According to LDA, ordered CuIn$_{0.5}$Al$_{0.5}$O$_{2}$ in P2/m has an ε(0) of 9.2.
According to PBEsol, WFeCo2P2 in Pmn21 has a magnetic moment per atom of 0.37 Bohr magnetons per atom.
At the BLYP level, a 2D sheet of ordered Sn$_{0.5}$Ge$_{0.5}$O shows a conduction band minimum below the vacuum level of 2.49 eV.
At the PBEsol level, the (11$\bar{2}$0) surface of CoCu in P$\bar{6}$m2 (7.4 Å film) shows an E$_{surf}$ of 2.30 J m⁻².
At the PBE+D3(BJ) level, RbInBr$_{4}$ in P2$_{1}$/c shows a theoretical electronic band gap of 1.89 eV.
At the SevenNet-l3i5 (machine-learned potential) level, tetragonal SiS2 in I-42d shows a V/N of 23.3 Å^3/atom. When it is measured, the volume is 21.34 Å³/atom (diffraction).
According to PBEsol, InBP$_{2}$ in R3m has a heat of formation of 0.14 eV per atom.
At the PBE level, TaVH in Fdd2 shows a density of states within about 0.4 eV of the Fermi energy of 0.627 states/eV per atom.